## Li3Zn2 (R-3m)
LDA results
mean density of states in a window of roughly ±0.2 eV centred on E_F: 0.344 states/eV per atom

## Ga3Pt (Pm-3n)
LDA results
mean density of states in a window of roughly ±0.2 eV centred on E_F: 0.381 states/eV per atom

## B2 RhAl (Pm-3m)
PBEsol results
mean density of states in a window of roughly ±0.2 eV centred on E_F: 0.266 states/eV per atom
average band velocity magnitude at E_F: 5.701 10⁵ m/s
Drude plasma energy ħω_p averaged over directions: 4.912 eV
product of resistivity and electron mean free path, averaged over directions: 17.05 10⁻¹⁶ Ω m²

## TiZr2N3 (I4/mmm)
LDA results
mean density of states in a window of roughly ±0.2 eV centred on E_F: 0.364 states/eV per atom

## TiP (P63/mmc)
r2SCAN+SOC results
mean density of states in a window of roughly ±0.2 eV centred on E_F: 0.382 states/eV per atom

## body-centered cubic sodium, +1% (110) biaxial strain, out-of-plane dimension fixed
rVV10 results
mean density of states in a window of roughly ±0.2 eV centred on E_F: 0.447 states/eV per atom
average band velocity magnitude at E_F: 10.87 10⁵ m/s
Drude plasma energy ħω_p averaged over directions: 6.113 eV
product of resistivity and electron mean free path, averaged over directions: 13.77 10⁻¹⁶ Ω m²
measured: unstrained Na (Im-3m): plasma energy = 5.91 eV (from optical plasma edge, core polarisation neglected)

## TiMo2Al (P4/mmm)
r2SCAN results
mean density of states in a window of roughly ±0.2 eV centred on E_F: 0.594 states/eV per atom
average band velocity magnitude at E_F: 4.086 10⁵ m/s
G_VRH: 81.09 GPa
Young's modulus (Voigt–Reuss–Hill average): 209.4 GPa
single-crystal elastic constant C11: 254.8 GPa
single-crystal elastic constant C12: 136.7 GPa

## LiCu2P2 (I4/mmm)
PBEsol results
mean density of states in a window of roughly ±0.2 eV centred on E_F: 0.189 states/eV per atom
Drude plasma energy ħω_p averaged over directions: 4.870 eV
basal-plane Drude plasma energy ħω_p: 4.806 eV
Drude ħω_p (c-axis component): 4.995 eV
product of resistivity and electron mean free path, averaged over directions: 17.05 10⁻¹⁶ Ω m²
ρ_0λ within the basal plane: 17.45 10⁻¹⁶ Ω m²

## YNi2B2C (yttrium nickel borocarbide) (I4/mmm), -3% equibiaxial strain in (001)
PBEsol results
mean density of states in a window of roughly ±0.2 eV centred on E_F: 0.470 states/eV per atom
Drude plasma energy ħω_p averaged over directions: 4.754 eV
basal-plane Drude plasma energy ħω_p: 4.737 eV
Drude ħω_p (c-axis component): 4.787 eV
product of resistivity and electron mean free path, averaged over directions: 9.589 10⁻¹⁶ Ω m²
ρ_0λ within the basal plane: 9.787 10⁻¹⁶ Ω m²
measured: unstrained YNi2B2C (I4/mmm): plasma energy = 4.25 eV (reflectance and EELS), plasma energy = 4.25 eV (by reflectance and electron energy loss)

## NbRu2Al (P4/mmm)
WC results
mean density of states in a window of roughly ±0.2 eV centred on E_F: 0.315 states/eV per atom
average band velocity magnitude at E_F: 4.382 10⁵ m/s

## V (Im-3m)
LDA results
mean density of states in a window of roughly ±0.2 eV centred on E_F: 1.656 states/eV per atom
average band velocity magnitude at E_F: 4.251 10⁵ m/s
Drude plasma energy ħω_p averaged over directions: 8.803 eV
product of resistivity and electron mean free path, averaged over directions: 3.225 10⁻¹⁶ Ω m²
measured: plasma energy = 4.92 eV (from infrared Drude fit, optical)

## B2 MgAu (Pm-3m)
vdW-DF-cx results
mean density of states in a window of roughly ±0.2 eV centred on E_F: 0.273 states/eV per atom
average band velocity magnitude at E_F: 13.06 10⁵ m/s
Drude plasma energy ħω_p averaged over directions: 8.793 eV
product of resistivity and electron mean free path, averaged over directions: 8.800 10⁻¹⁶ Ω m²